Simulation summary

Within r²SCAN, In1 S2 Ta1 (P-6m2) (+2.4% uniaxial strain along [0001], other dimensions held) is found to have a phonon-limited in-plane resistivity ρab at room temperature of 36.95 uOhm cm, a phonon-limited resistivity along the c axis at room temperature of 64.86 uOhm cm, an electron-phonon coupling strength λ of 0.628 and a mean free path le of conduction electrons at room temperature of 5.518 nm.

Within PBEsol, lanthanum disilicide (LaSi2) (P6/mmm) is found to have a phonon-limited in-plane resistivity ρab at room temperature of 23.69 uOhm cm, a phonon-limited resistivity along the c axis at room temperature of 48.73 uOhm cm, an electron-phonon coupling strength λ of 0.987 and a mean free path le of conduction electrons at room temperature of 3.317 nm. When LaSi2 (I41/amd) is measured, the resistivity is 236 μΩ cm (293 K) and the resistivity is 274 μΩ cm (298 K).

Within PBEsol, delafossite PdCoO2 (R-3m) (at 2.5 GPa) is found to have a phonon-limited in-plane resistivity ρab at room temperature of 2.742 uOhm cm, a phonon-limited resistivity along the c axis at room temperature of 483.5 uOhm cm, an electron-phonon coupling strength λ of 0.051 and a mean free path le of conduction electrons at room temperature of 51.88 nm. As measured, PdCoO2 (R-3m) at ambient pressure has a resistivity of 1070 μΩ cm (single crystal, along c, 300 K). As measured, PdCoO2 (R-3m) at ambient pressure has a resistivity of 3.05 μΩ cm (in the basal plane, 295 K, ion-beam-patterned bars).

N3 Ti4 (I4/mmm) was studied in r²SCAN, where its phonon-limited in-plane resistivity ρab at room temperature equals 38.21 uOhm cm, its phonon-limited resistivity along the c axis at room temperature equals 47.37 uOhm cm, its electron-phonon coupling strength λ equals 0.592 and its mean free path le of conduction electrons at room temperature equals 4.007 nm.